First-principles data

Within MACE-MPA-0 (machine-learned potential), monoclinic TaW2Mo [No. 10] is found to have a lowest optical phonon frequency at Γ (imaginary shown as negative) of 139.3 cm-1.
hexagonal ordered W0.5Mo0.5Se2 [No. 187] ((0001) in-plane biaxial strain of -2%) was studied in rev-vdW-DF2, where its lowest optical phonon frequency at Γ (imaginary shown as negative) equals 24.97 cm-1.
cristobalite-type BPO4 [I-4] (-3% biaxial strain in the (001) plane, other dimensions held) was studied in PBE, where its lowest optical phonon frequency at Γ (imaginary shown as negative) equals 238.9 cm-1, its mean electronic dielectric constant ε∞ equals 2.665, its isotropically averaged refractive index n(λ → ∞) equals 1.632 and its birefringence (ne − no) equals 0.013. As measured, unstrained BPO4 (I-4) has a size of the birefringence of 0.0056 (at 589 nm). As measured, unstrained BPO4 (high-cristobalite type, I-4) has a refractive index of 1.597 (at 589 nm, mean index). As measured, unstrained BPO4 (tetragonal I-4) has an electronic permittivity of 2.7 (single crystal, in the basal plane, 300 K, FTIR reflectivity).
rhombohedral MoSn3S8 [No. 166] was studied in PET-MAD-S 1.6 (machine-learned potential), where its lowest optical phonon frequency at Γ (imaginary shown as negative) equals 47.54 cm-1.